Computed values

[LDA] monoclinic aluminium niobate (C2/m, #12), -4.5% biaxial strain in the (001) plane: calculated VBM–CBM gap = 3.6 eV
[PBE] NaScTe2 (I4/mcm, #140): calculated VBM–CBM gap = 0.7 eV [measured: NaScTe2 (R-3m): band gap 1.2 eV (powder, optical absorption)]
[GW (G0W0@PBE)] Ga2MgO6Si (P-6m2, #187): calculated VBM–CBM gap = 1.9 eV
[HSE06@PBE] ordered GaSe0.625S0.375 (P3m1, #156): calculated VBM–CBM gap = 1.9 eV